Calculations on C10H10Fe (No. 14) with rVV10 yield an average volume per atom of 9 Å3/atom.
With PET-OMAD-S (machine-learned potential), we obtain for cubic perovskite SrSiO3 (-1.5% equibiaxial strain in (001)) an average volume per atom of 10 Å3/atom. In experiments on unstrained SrSiO3 (C2/c), the volume is 14.87 Å³/atom (293 K, diffraction).
With r²SCAN+rVV10, we obtain for W2ReTe4Se2 (No. 156) a theoretical density of 9.059 g/cm³, an average nearest-neighbour interatomic distance of 2.651 Å, an a-axis length of 3.496 Å, a c lattice constant of 21.17 Å and an average Re-site bond length (6 nearest neighbors) of 2.523 Å.
With DFT-HSE06, we obtain for Co3Ni2AgIn2 (No. 160) a computed band gap Eg of 0.0 eV.
Calculations on Pt5Ni4Ag (No. 123) with PET-OMat-S (machine-learned potential) (remark: without LO-TO splitting) yield a highest-frequency Γ mode without LO–TO splitting of 235 cm⁻¹.
With DFT-r2SCAN, we obtain for PtAg3 (Pm-3m) (at 4 GPa) an a-axis length of 4.019 Å, a theoretical density of 13.27 g/cm³, an average nearest-neighbour interatomic distance of 2.842 Å, a smallest first-neighbour distance of platinum of 2.842 Å, a longest Pt bond length in the first coordination shell of 2.842 Å and a relative volume variation of -2.663 %.
With DFT-HSE06, we obtain for FeMn3Pd3 (P1) a computed band gap Eg of 0.0 eV.
Calculations on CoNi2Ga (P4/mmm) with MACE-MPA-0 (machine-learned potential) yield a Hill shear modulus of 75.00 GPa, a Young's modulus E in the Hill approximation of 195.9 GPa, a single-crystal elastic constant C11 of 208.9 GPa, a single-crystal elastic constant C12 of 144.8 GPa, a single-crystal elastic constant C13 of 139.1 GPa and a single-crystal elastic constant C33 of 255.5 GPa.
With DFT-r2SCAN, we obtain for delafossite CuGaO2 (shear strain of +2.25% between the [1-100] and [0001] directions) (remark: doubtful) a hole effective mass (harmonic mean over directions) of 2.008 m_0.
Calculations on Cd3BeS2Te2 (No. 6) (under biaxial strain of +1.5% in the (001) plane, other dimensions fixed) with DFT-r2SCAN yield a hole effective mass (harmonic mean over directions) of 0.298 m_0, a strain energy per atom of 3.877 meV/atom and an average of the two in-plane principal stresses (tension taken as positive) of 1.696 GPa.
With PET-OMat-S (machine-learned potential), we obtain for WSn3S3Se5 (No. 6) (remark: doubtful: it includes the strain energy of another functional's geometry) a ΔEf of -0.3 eV/atom.
Calculations on Mn3FeCo4 (No. 123) with PBEsol+DMFT yield a computed band gap Eg of 0.0 eV.
With SG4, we obtain for CuHg2AlSe4 (No. 8) (uniaxial strain ∥ [001]: +1%) a strain energy per atom of 0.321 meV/atom and a σ (uniaxial, tension positive) of 0.447 GPa.
Calculations on HfW3C2N2 (No. 166) with PET-OMat-S (machine-learned potential) yield a bulk modulus K of 313 GPa.
Calculations on Pb5Sn2S7 (No. 12) (pressure: 2 GPa) with DFT-HSE06 yield a computed direct gap Eg,dir of 0.293 eV and a median optical transition energy of 2.977 eV.
Calculations on Cu2V2Se3S3 (No. 6) (uniaxial strain ∥ [001]: -0.75%) with r²SCAN+D3(BJ) yield an a-axis length of 6.544 Å, a length of lattice vector b of 3.293 Å, a c lattice constant of 8.810 Å, a theoretical density of 5.269 g/cm³, an average nearest-neighbour interatomic distance of 2.357 Å and a smallest first-neighbour distance of sulfur of 2.287 Å.
Calculations on LaOH (No. 216) with DFT-HSE06 yield a computed band gap Eg of 4.8 eV.
With CHGNet 0.3.0 (machine-learned potential), we obtain for FeBi6O12 (No. 148) (remark: without LO-TO splitting) a highest-frequency Γ mode without LO–TO splitting of 526 cm⁻¹.
With DFT-r2SCAN, we obtain for Sn8GePb7 (No. 81) (pressure: 1 GPa) a density of electronic states g(E) within roughly 0.4 eV on either side of the Fermi level of 0.155 states/eV per atom.
With MACE-MPA-0 (machine-learned potential), we obtain for Sr2PdLiAs2 (Amm2) an average volume per atom of 24 Å3/atom.
With DFT-PBEsol, we obtain for Pd4Ir4Si3Ge (No. 107) a density of electronic states g(E) within roughly 0.4 eV on either side of the Fermi level of 0.551 states/eV per atom.
With r²SCAN0, we obtain for Li2InBS4 (No. 40) (remark: doubtful: it includes the strain energy of another functional's geometry) an energy per atom referenced to the I-4 atomic arrangement of 50.28 meV/atom.
Calculations on α-CsPbI3 (Pm-3m) with DFT-r2SCAN yield a theoretical density of 4.679 g/cm³, an average nearest-neighbour interatomic distance of 3.437 Å, an a-axis length of 6.348 Å and an average I-site bond length (2 nearest neighbors) of 3.174 Å. Measurements on it find a = 6.289 Å (cubic perovskite).
With DFT-HSE06, we obtain for TlAgCdS2 (P2/c) a computed direct gap Eg,dir of 2.624 eV.